Calculated properties

Rb2SbSeCl5 (I4mm) by r2SCAN → volume 30 Å³ per atom
C28H14Cl2N4 (P-1), +2.25% (001) biaxial strain by r²SCAN+D3(BJ) → volume 11 Å³ per atom [observed: unstrained C28H14Cl2N4 (P-1): volume = 11.19 Å³/atom (274 K, diffraction)]
Cu2HfP2 (P-3m1), -1% (0001) biaxial strain by r2SCAN → volume 15 Å³ per atom
RbAuS2O8 (P-1) by MACE-MPA-0 (machine-learned potential) → volume 17 Å³ per atom [observed: volume = 14.54 Å³/atom (diffraction)]
RbK2Cu3P2 (R-3m), +2.25% strain applied along the [11-20] axis by PBE0 → volume 25 Å³ per atom
Lu2O2Cl5 (Cmmm) by PBEsol → volume 24 Å³ per atom
Sr4AuZn3 (Pmm2) by HSE06 → volume 32 Å³ per atom
monoclinic ScOF (P2_1/c) by r2SCAN → volume 12 Å³ per atom [observed: volume = 11.46 Å³/atom (diffraction)]
Co3Pd2Pt3 (P3m1) by LDA → volume 13 Å³ per atom
TlIn4I5 (R-3m) by PBEsol → volume 40 Å³ per atom
HfAu4 (I4/m) by r2SCAN → volume 18 Å³ per atom
Ti2Co7 (C2/m) by MACE-MPA-0 (machine-learned potential) → volume 12 Å³ per atom
Pb2SnMg2Se5 (I4mm) by PBEsol → volume 25 Å³ per atom
LaAsO3 (R3m) by PBEsol → volume 20 Å³ per atom
LaLuSb2 (P4/mmm) by PET-OMat-S (machine-learned potential) → volume 32 Å³ per atom
TaNbWRu3 (P4mm) by r2SCAN → volume 16 Å³ per atom
InSe (I4/mmm), +0.5% biaxial strain in the (001) plane by PBEsol → volume 25 Å³ per atom
BaAuN (C2/c) by PBEsol → volume 22 Å³ per atom
MgCd2ZnTe4 (R3m), R3m atomic arrangement with 10% mixed pairs by r2SCAN → volume 33 Å³ per atom
W2SnS5Te (Cm) by r²SCAN+D3(BJ) → volume 22 Å³ per atom
C2N2Te2 (P2_12_12_1), at p = 4 GPa by r²SCAN+D3(BJ) → volume 20 Å³ per atom
MnOs6Ga6 (Immm) by PET-OMat-S (machine-learned potential) (remark: doubtful: it relaxed to a cell whose proportions differ from the given one's by over 8%) → volume 16 Å³ per atom
Ga5AlN3As3 (P3m1), -2.4% (0001) biaxial strain by PET-MAD-S 1.6 (machine-learned potential) → volume 16 Å³ per atom
LaClAt2 (R3m) by rev-vdW-DF2 → volume 39 Å³ per atom